DFT results

W2GeSi3 (space group Aem2) by PBEsol (remark: doubtful: it includes the strain energy of another functional's geometry) → heat of formation -0.29 eV/atom
ordered Cd0.25Zn0.75S0.5Se0.5 (space group No. 156) by PBE → heat of formation -0.70 eV/atom
Bh CoPt (space group No. 187) by PET-OMat-S (machine-learned potential) → heat of formation -0.03 eV/atom; vs measured: CoPt (P4/mmm): formation enthalpy -25 kJ/mol, or -0.13 eV/atom (thermochemical compilation)
PdNiSi2 (space group No. 31) by LDA (remark: doubtful: it includes the strain energy of another functional's geometry) → heat of formation -0.54 eV/atom
W2NbC3 (space group No. 8) by r2SCAN → heat of formation -0.22 eV/atom
rutile tin(IV) oxide by PBEsol → heat of formation -1.77 eV/atom; vs measured: formation enthalpy -577.6 kJ/mol (298 K)
ordered Al0.25Ga0.75P (space group No. 215) by revPBE → heat of formation -0.47 eV/atom
YSc4N5 (space group No. 12) by PBE → heat of formation -1.84 eV/atom
ordered Si6Sn0.5Ge0.5C5 (space group No. 38) by PBEsol → heat of formation 0.01 eV/atom
ordered Zr0.5Ti0.5GeSi (space group No. 5) by PBE → heat of formation -0.48 eV/atom
TiTaSiGe (space group No. 31) by PET-OMat-S (machine-learned potential) → heat of formation -0.33 eV/atom
TiNb2N3 (space group No. 63) by PET-OMAD-S (machine-learned potential) → heat of formation -1.53 eV/atom
ordered Mg1.5Cd0.5Sn0.5Si0.5O4 (space group No. 160) by SevenNet-0 (machine-learned potential) → heat of formation -2.22 eV/atom
B20 nickel monosilicide (space group No. 198) by WC (remark: doubtful: it includes the strain energy of another functional's geometry) → heat of formation -0.45 eV/atom; vs measured: NiSi (Pnma): formation enthalpy -86.3 kJ/mol
ordered Sn0.5Ge0.5CrTe3, two-dimensional crystal by PBE (remark: doubtful: it includes the strain energy of another functional's geometry) → heat of formation -0.13 eV/atom
Ag4In7Bi (space group No. 38) by r2SCAN → heat of formation -0.02 eV/atom
ordered In0.75Al0.25Sb0.125As0.875 (space group No. 38) by MACE-MPA-0 (machine-learned potential) → heat of formation -0.26 eV/atom
Cu3TaSe2S2 (space group No. 35) by PBE → heat of formation -0.58 eV/atom
HfRuB (space group P-62m) by LDA → heat of formation -0.82 eV/atom
InAlN2 (space group R3m) by PBEsol → heat of formation -0.65 eV/atom
NbWSe4 (space group No. 59), two-dimensional crystal, 1 monolayer by PBE+D3(BJ) → heat of formation -0.57 eV/atom
β-trisilicon tetranitride by PET-OMAD-S+D3(BJ) (machine-learned potential) → heat of formation -1.33 eV/atom; vs measured: formation enthalpy -828 kJ/mol, or -1.226 eV/atom (powder, 298.15 K, fluorine combustion calorimetry)
GaAl2InO6 (space group Pm) by PBE+D3(BJ) (remark: doubtful: it includes the strain energy of another functional's geometry) → heat of formation -2.31 eV/atom
HfZrS2Te2 (space group P3m1) by PBE+D3(BJ) → heat of formation -1.26 eV/atom
Cu2AlInF8 (space group Immm) by PBE → heat of formation -2.22 eV/atom
CoNiPd2Ge2Si2 (space group No. 6) by PBEsol → heat of formation -0.43 eV/atom
ordered Sn0.5Ge0.25Si1.25C (space group No. 6) by PBEsol → heat of formation 0.63 eV/atom
Ruddlesden-Popper barium orthoplumbate by MACE-MPA-0 (machine-learned potential) → heat of formation -2.12 eV/atom
CaPd5 (space group No. 191) by PBE → heat of formation -0.36 eV/atom
LaRhSi3 (space group No. 107) by PBE → heat of formation -0.83 eV/atom
SnSiGeO6 (space group No. 1) by SevenNet-l3i5 (machine-learned potential) → heat of formation -1.90 eV/atom
Al4AsP3 (space group P-43m) by PBE+D3(BJ) → heat of formation -0.56 eV/atom